First-principles data

| crystal | space group | case | observed | functional | remark | result |
|---|---|---|---|---|---|---|
| InGaN2 | P3m1 | - | In0.5Ga0.5N (alloy, wurtzite, P63mc): band gap = 1.75 eV (film, 295 K, optical absorption) | HSE06 hybrid DFT | - | theoretical smallest direct gap 1.455 eV |
| Ca3NiReSe7 | I4mm | at 1.5 GPa | - | GGA-PBEsol | - | DOS within ~0.4 eV of EF 0.546 states/eV per atom |
| Pt4AgAuIn2 | P4/mmm | - | - | PET-OMat-S (machine-learned potential) | - | V/N 17.2 Å^3/atom |
| TiSiC2 | R3m | -2% uniaxial strain along [0001] | - | PET-OMat-S (machine-learned potential) | - | lowest optical phonon frequency at Γ (imaginary shown as negative) 157.6 cm-1 |
| Pd | Fm-3m | at 3 GPa | Pd (Fm-3m) at ambient pressure: volume = 14.75 Å³/atom (diffraction) | GGA-PBEsol | - | V/N 14.4 Å^3/atom |
| rock-salt GaP | Fm-3m | - | GaP (sphalerite, F-43m): formation enthalpy = -24.9 kcal/mol, or -0.54 eV/atom (298 K, from cell with black phosphorus, emf) | PET-OMAD-S (machine-learned potential) | - | ΔEf -0.06 eV per atom |
| HfZrS2Se2 | P-3m1 | -1% biaxial strain in the (0001) plane | - | PBE+D3(BJ) | without LO-TO splitting | maximum zone-center phonon frequency (no LO-TO splitting) 321 cm-1 |
| BaZrO2 | R3m | -2% uniaxial strain along [0001] | - | GGA-PBE | - | V/N 20.7 Å^3/atom |
| SnSiO4 | Pmn21 | +0.75% biaxial strain in the (100) plane | - | GLLB-SC | - | theoretical smallest direct gap 4.133 eV |
| ScSbSe2Te | - | free-standing 2D crystal | - | GGA-PBEsol | - | ΔEf -0.80 eV per atom |
| ScSb3Te6 | R3m | - | - | PBE+D3(BJ) | - | ΔEf -0.39 eV per atom |
| wurtzite AlP | P63mc | at 2 GPa | AlP (F-43m) at ambient pressure: smallest direct gap = 3.6 eV (298 K) | GW (G0W0@PBE) | - | theoretical smallest direct gap 3.388 eV |
| LiMnO2 | R3m | - | - | TPSS | not the ground state | net magnetic moment μ 1.00 μ_B/atom |
| AlPO4 | I-4 | +1% biaxial strain in the (001) plane | unstrained AlPO4 (phase not stated): static permittivity = 3 (microwave dielectric ceramic) | GGA-PBEsol | - | static εr 3.8 |
| Fe3PdPtNi | P3m1 | - | - | DFT-LDA | - | ΔEf 0.03 eV per atom |
| ZrSi2CGe2 | Imm2 | - | - | DFT-LDA | - | ΔEf 0.12 eV per atom |
| MoSnS4 | P-4m2 | - | - | GGA-PBEsol | - | ΔEf -0.23 eV per atom |
| TiZrNTe2 | - | free-standing 2D crystal, +1.5% biaxial strain in its plane | - | MACE-MPA-0 (machine-learned potential) | - | E(ε) − E(0) 4.299 meV per atom; average in-plane stress (tensile positive) 2.208 N/m |
| LaLuO3 | P3m1 | -1.2% biaxial strain in the (0001) plane | LaLuO3 (Pnma): optical gap = 5.6 eV (at an unstated temperature, on a single crystal) | HSE06@PBE | - | theoretical bandgap energy 6.05 eV |
| hexagonal CsMgCl3 | P63/mmc | -2.4% biaxial strain in the (0001) plane | - | GGA-PBE | - | V/N 28.7 Å^3/atom |
| beta-Nb2N | P-31m | -2.4% biaxial strain in the (0001) plane | unstrained Nb2N (phase not stated): band gap = 0 eV (a metal, no gap) | vdW-DF-cx | - | theoretical bandgap energy 0.00 eV |
| MgZnO2 | R-3m | +1.2% uniaxial strain along [0001] | MgZnO2 (alloy, P63mc): band gap = 4.5 eV (film) | r2SCAN meta-GGA | - | theoretical bandgap energy 3.02 eV |
| Cs2LiSbI6 | Fm-3m | - | - | SevenNet-0 (machine-learned potential) | without LO-TO splitting | maximum zone-center phonon frequency (no LO-TO splitting) 153 cm-1 |
| Fe2MnPd3Ni2 | Pmmm | - | - | MACE-MPA-0 (machine-learned potential) | not the ground state | arithmetic mean of the Voigt and Reuss shear moduli 73.07 GPa; Hill Young's modulus EH 189.5 GPa |
| SnGe5N8 | Pm | - | - | PBE0@PBE | - | theoretical bandgap energy 3.71 eV |
| GaVS4 | Cmmm | at 5 GPa | - | GGA-PBEsol | - | lattice constant a 7.766 Å; unit-cell parameter b 8.062 Å; lattice parameter c 3.364 Å; ρ_calc 3.925 g/cc; average distance from each atom to its closest neighbor 2.295 Å; longest Ga–neighbour distance in the first coordination sphere 2.464 Å |
| SbBN2 | P-3m1 | - | - | DFT-LDA | - | lowest optical phonon frequency at Γ (imaginary shown as negative) 17.23 cm-1 |
| NbW3Se4Te4 | Pm | +1.5% shear strain between [010] and [100] | - | PBE+D3(BJ) | doubtful | DOS within ~0.4 eV of EF 0.317 states/eV per atom |
| Lu2TaNbO8 | Immm | +1.2% uniaxial strain along [001] | - | GGA-PBE | - | theoretical smallest direct gap 2.338 eV |
| Ca3SiO | Imma | +1% biaxial strain in the (001) plane | unstrained Ca3SiO (Pnma): volume = 20.98 Å³/atom (diffraction) | GGA-PBE | - | V/N 21.4 Å^3/atom |
| Mn5NiSnGe | Amm2 | - | - | GGA-PBEsol | - | net magnetic moment μ 1.09 μ_B/atom |
| NbMo3N4 | P-3m1 | - | - | PET-OMAD-S (machine-learned potential) | - | elastic stiffness coefficient c44 269.9 GPa |